{"compound": "HfTi3Se8", "space_group": "C2/m", "system": "at 1 GPa", "method": "PET-MAD-S 1.6 (machine-learned potential)", "cell volume per atom [Å^3/atom]": 22.4}
{"compound": "cubic CsPbCl₃", "space_group": "Pm-3m", "method": "DFT (r2SCAN)", "lattice parameter along the a axis [Å]": 5.667, "calculated density [g/cc]": 4.073, "⟨dNN⟩ [Å]": 3.068, "minimum first-shell coordination distance d_min of Cl [Å]": 2.834, "longest Cl bond length in the first coordination shell [Å]": 2.834, "expt.": "a = 5.605 Å (diffraction), density 4.168 g/cm³ (cubic perovskite, 323 K, X-ray)"}
{"compound": "In₄PAs₃", "space_group": "Amm2", "method": "DFT (r2SCAN)", "cell volume per atom [Å^3/atom]": 27.8}
{"compound": "C₁₆H₂₂Br₆F₂N₂Pb", "space_group": "P-1", "method": "DFT (LDA)", "computed bandgap [eV]": 1.09}
{"compound": "Rb₂GeSb₂", "space_group": "Ibam", "system": "lattice parameters set to Rb₂SnSb₂ values", "method": "hybrid DFT (HSE06)", "⟨dNN⟩ [Å]": 3.144, "mean bond length between the Ge site and its 4 nearest neighbours [Å]": 2.710}
{"compound": "Ac2HfN2Se2", "space_group": "I4/mmm", "method": "DFT (r2SCAN)", "remark": "doubtful", "conduction-band effective mass [m_0]": 0.40}
{"compound": "GaAl₅SbAs₅", "space_group": "Pmm2", "system": "[100], [010] shear strain component = +1.5%", "method": "B1WC", "computed bandgap [eV]": 1.72}
{"compound": "Ta2TiSi3C6", "space_group": "P3m1", "system": "+2% biaxial strain in the (11-20) plane", "method": "HSEsol", "computed bandgap [eV]": 0.00}
{"compound": "TiCl3", "system": "sheet, +4% uniaxial strain along a shortest lattice vector", "method": "WC", "work function φ [eV]": 5.09}
{"compound": "HfTiIr₄Zn₂", "space_group": "I-4m2", "system": "-1.6% (001) biaxial strain", "method": "DFT (PBEsol)", "cell volume per atom [Å^3/atom]": 14.5}
{"compound": "CS₁₄", "space_group": "R-3m", "method": "r²SCAN+D3(BJ)", "cell volume per atom [Å^3/atom]": 25.4, "expt.": "volume 25.30 Å³/atom (diffraction)"}
{"compound": "ScSi", "space_group": "Pnma", "method": "DFT (r2SCAN)", "lattice parameter along the a axis [Å]": 7.389, "length of lattice vector b [Å]": 3.663, "unit-cell edge length c [Å]": 5.338, "calculated density [g/cc]": 3.359, "⟨dNN⟩ [Å]": 2.590, "expt.": "ScSi (Cmcm): density 3.363 g/cm³ (X-ray)"}